{"compound": "tetragonal yttrium indium aluminum nitride (YInAl2N4)", "space_group": "I-4", "method": "DFT (r2SCAN)", "lattice constant a [Å]": 4.847, "lattice constant c [Å]": 9.012, "density [g/cm³]": 4.922, "mean distance to the nearest neighbour [Å]": 1.981}
{"compound": "orthorhombic intermetallic ReRh2", "space_group": "Cmcm", "system": "at 2.5 GPa", "method": "DFT (r2SCAN)", "lattice constant a [Å]": 2.696, "lattice constant b [Å]": 14.16, "lattice constant c [Å]": 4.331, "density [g/cm³]": 15.75, "mean distance to the nearest neighbour [Å]": 2.656, "shortest distance from Rh to its first shell of neighbours [Å]": 2.640}
{"compound": "hexagonal magnesium manganese oxide (Mg2Mn3O8)", "space_group": "P63mc", "method": "DFT (PBEsol)", "lattice constant a [Å]": 5.723, "lattice constant c [Å]": 9.266, "density [g/cm³]": 4.314, "mean distance to the nearest neighbour [Å]": 1.900, "mean distance from Mg to its 4 nearest neighbours [Å]": 2.003}
{"compound": "hexagonal ordered Hg0.5Cd0.5S0.5Se0.5", "space_group": "P63mc", "method": "hybrid DFT (HSE06)", "lattice constant a [Å]": 4.268, "lattice constant c [Å]": 13.92, "density [g/cm³]": 6.415, "mean distance to the nearest neighbour [Å]": 2.582}
{"compound": "tetragonal Li2CN2 (dilithium cyanamide)", "space_group": "I4/mmm", "measured": "a = 3.687, c = 8.668 Å (X-ray diffraction), density 1.51 g/cm³ (tetragonal)", "method": "DFT (PBEsol)", "lattice constant a [Å]": 3.661, "lattice constant c [Å]": 8.696, "density [g/cm³]": 1.536, "mean distance to the nearest neighbour [Å]": 1.564}
{"compound": "rhombohedral ordered Sn0.4Ge0.6S0.4Se0.6", "space_group": "R3m", "method": "DFT (r2SCAN)", "lattice constant a [Å]": 3.951, "density [g/cm³]": 5.109, "mean distance to the nearest neighbour [Å]": 2.660, "shortest distance from Sn to its first shell of neighbours [Å]": 2.683}
{"compound": "CsAuF6", "space_group": "R-3", "measured": "a = 7.81 Å (powder XRD)", "method": "DFT (r2SCAN)", "lattice constant a [Å]": 7.866, "lattice constant c [Å]": 7.973, "density [g/cm³]": 5.176, "mean distance to the nearest neighbour [Å]": 2.060, "shortest distance from F to its first shell of neighbours [Å]": 1.911, "longest distance from F to its first shell of neighbours [Å]": 1.911}
{"compound": "monoclinic intermetallic Ir2PtCuAl2", "space_group": "C2", "method": "DFT (r2SCAN)", "lattice constant a [Å]": 8.413, "lattice constant b [Å]": 4.833, "lattice constant c [Å]": 4.928, "density [g/cm³]": 13.94, "mean distance to the nearest neighbour [Å]": 2.574, "β of the conventional cell [°]": 124.0}
{"compound": "rhombohedral barium cobalt fluoride (BaCoF6)", "space_group": "R-3m", "method": "DFT (r2SCAN)", "lattice constant a [Å]": 7.384, "lattice constant c [Å]": 7.115, "density [g/cm³]": 4.601, "mean distance to the nearest neighbour [Å]": 1.966}
{"compound": "monoclinic scandium indium nitride (Sc2InN3)", "space_group": "C2/m", "method": "DFT (PBEsol)", "lattice constant a [Å]": 10.61, "lattice constant b [Å]": 3.207, "lattice constant c [Å]": 9.102, "density [g/cm³]": 5.872, "mean distance to the nearest neighbour [Å]": 2.219, "β of the conventional cell [°]": 115.7}
{"compound": "skippenite (Bi2Se2Te)", "space_group": "R-3m", "measured": "a = 4.183, c = 29.137 Å (tetradymite-type), density 7.94 g/cm³ (tetradymite structure, from X-ray cell)", "method": "r2SCAN+D3(BJ)", "lattice constant a [Å]": 4.234, "lattice constant c [Å]": 29.79, "density [g/cm³]": 7.578, "mean distance to the nearest neighbour [Å]": 2.942, "shortest distance from Bi to another atom [Å]": 2.870}
{"compound": "monoclinic NbAs2 (niobium diarsenide)", "space_group": "C2/m", "system": "-1.5% biaxial strain in the (100) plane", "measured": "NbAs2 (monoclinic C12/m1, C2/m): a = 9.356, c = 7.797 Å (powder XRD, on the paper's own axes); unstrained NbAs2 (monoclinic, C2/m): density 7.41 g/cm³", "method": "DFT (r2SCAN)", "lattice constant a [Å]": 9.387, "lattice constant b [Å]": 3.367, "lattice constant c [Å]": 7.721, "density [g/cm³]": 7.538, "mean distance to the nearest neighbour [Å]": 2.601, "shortest distance from As to its first shell of neighbours [Å]": 2.444}
{"compound": "orthorhombic AgAlTe2 (silver aluminum ditelluride)", "space_group": "Pmn21", "system": "+1.6% biaxial strain in the (100) plane", "method": "DFT (r2SCAN)", "lattice constant a [Å]": 4.365, "lattice constant b [Å]": 9.062, "lattice constant c [Å]": 6.390, "density [g/cm³]": 5.125, "mean distance to the nearest neighbour [Å]": 2.631, "shortest distance from Al to its first shell of neighbours [Å]": 2.527}
{"compound": "tetragonal ordered Ga0.25Al0.75P0.5Sb0.5", "space_group": "P-4m2", "method": "DFT (r2SCAN)", "lattice constant a [Å]": 4.120, "lattice constant c [Å]": 11.56, "density [g/cm³]": 3.861, "mean distance to the nearest neighbour [Å]": 2.492, "shortest distance from P to its first shell of neighbours [Å]": 2.424, "longest distance from P to its first shell of neighbours [Å]": 2.431}
{"compound": "triclinic Cu2TlAlSeS3", "space_group": "P1", "method": "DFT (r2SCAN)", "lattice constant a [Å]": 5.519, "lattice constant b [Å]": 5.521, "lattice constant c [Å]": 6.743, "density [g/cm³]": 5.269, "mean distance to the nearest neighbour [Å]": 2.335}
{"compound": "orthorhombic ordered PbS0.25Se0.5Te0.25", "space_group": "Cmmm", "method": "DFT (r2SCAN)", "lattice constant a [Å]": 8.785, "lattice constant b [Å]": 12.43, "lattice constant c [Å]": 4.396, "density [g/cm³]": 7.931, "mean distance to the nearest neighbour [Å]": 3.056}